Computed values

| Crystal | Symmetry | System | experiment | Theory | Remark | Theoretical band gap [eV] |
|---|---|---|---|---|---|---|
| trigonal Te | P3221, trigonal | - | band gap 0.34 eV (hexagonal) | HSE06 | - | 0.59 |
| zinc blende BP | - | (110) surface plane, 6.4 Å thick film | bulk BP (F-43m): band gap 2.0 eV (298 K) | r2SCAN+rVV10 | - | 0.86 |
| stishovite (SiO2) | - | (001) surface plane, 4.0 Å thick film | bulk SiO2 (P42/mnm): optical gap 8.75 eV (single crystal, 290 K, optical absorption threshold) | LDA | - | 2.13 |
| TiSnS4 | Imma, orthorhombic | (110) surface plane, 5.1 Å thick film | - | HSE06 | - | 1.78 |
| Mg2Ge | - | thin film exposing the (111) face, thickness ≈ 11 Å, Ca substituted for the outermost Mg | - | PBE | - | 0.00 |
| YTaGa6 | I4mm, tetragonal | (100) surface plane, 10.0 Å thick film | - | PBE | - | 0.00 |
| WHfO4 | Pmn21, orthorhombic | - | - | r2SCAN | - | 0.00 |
| ordered Si0.5Sn0.5 | F-43m, cubic | - | - | BLYP | - | 0.00 |
| Cu3Au-type TiZn3 | - | - | - | LDA (VWN) | - | 0.00 |
| ordered Hf0.5Ti0.5Si | Pmn21, orthorhombic | (100) surface plane, 3.7 Å thick film | - | PW91 | - | 0.00 |
| BiSbSe3 | R3m, rhombohedral | free-standing 2D crystal, layer count 3 | - | HSE06 | - | 0.55 |
| C54 TiSi2 | Fddd | (001) surface, 8.5 Å film | bulk TiSi2 (Fddd): band gap 0 eV (a metal, no gap) | MS2 | - | 0.00 |
| NiAl | - | thin film exposing the (110) face, slab thickness of about 12 Å | - | PBE | - | 0.00 |
| TlSrI3 | Cmcm, orthorhombic | - | - | r2SCAN | - | 3.80 |
| CoFe | Cmmm, orthorhombic | (010) surface plane, 10.0 Å thick film | bulk CoFe (phase not stated): band gap 0 eV (metallic, no gap) | PBEsol | - | 0.00 |
| TlAlPAs | Pm, monoclinic | (010) surface plane, 6.2 Å thick film | - | HSE06+D3(BJ) | - | 1.14 |
| ordered W0.5Mo0.5Se2 | Pmma, orthorhombic | free-standing 2D crystal, 1 ML | W0.5Mo0.5Se2 (monolayer, P63/mmc): optical gap 1.63 eV (monolayer, 12 K, photoluminescence) | HSE06@PBE | doubtful: the step to a band edge, which was taken from another method's bands, may not hold here | 2.01 |
| alpha-ZrNI | Pmmn | - | - | LDA (VWN) | - | 1.16 |
| InScN2 | P3m1 | (11-20) surface, 3.5 Å film | - | PBE | - | 1.59 |
| MgCu2-type ZrV2 | - | - | band gap 0 eV (a metal, no gap) | LDA | - | 0.00 |
| GeSi2 | C2/c, monoclinic | (001) surface plane, 6.5 Å thick hydrogen-passivated film | - | HSE06@PBE | - | 1.72 |
| ZnCdHg8S10 | C222, orthorhombic | - | - | PBE | - | 0.00 |
| SbScSe2Te | R3m, rhombohedral | free-standing 2D crystal, 1 ML | - | PBE+D3(BJ) | - | 0.61 |
| MgCd2Te3 | I-4m2 | - | - | LAK | - | 1.89 |